{"formula": "1T-niobium disulfide", "sg": "P3̄m1", "xc": "r2SCAN+D3(BJ)", "lattice constant a [Å]": 3.365, "lattice constant c [Å]": 5.866, "density [g/cm³]": 4.533, "mean distance to the nearest neighbour [Å]": 2.471, "shortest distance from Nb to its first shell of neighbours [Å]": 2.471, "longest distance from Nb to its first shell of neighbours [Å]": 2.471, "measured": "NbS2 (P-3m1): a = 3.42, c = 5.938 Å (film, 293 K, synchrotron powder XRD); NbS2 (rhombohedral, R3m): density = 4.4 g/cm³ (298 K)"}
{"formula": "Nb2TiTaC4", "sg": "P3m1", "xc": "r²SCAN", "remark": "doubtful: the cell is unstable against strain in DFT", "elastic constant C11 [GPa]": 248.8, "elastic constant C12 [GPa]": 326.5, "elastic constant C13 [GPa]": 62.75, "elastic constant C33 [GPa]": 251.6, "elastic constant C44 [GPa]": 83.34}
{"formula": "MoTa2Nb4", "sg": "C2/m", "xc": "PET-OMat-S (machine-learned potential)", "remark": "without LO-TO splitting", "highest zone-center phonon frequency [cm⁻¹]": 203}
{"formula": "Cr₂ZrTiN₄", "sg": "C2/m", "case": "two-up, one-down spin sequence", "xc": "LDA (VWN)", "net magnetic moment [μB per atom]": 0.06}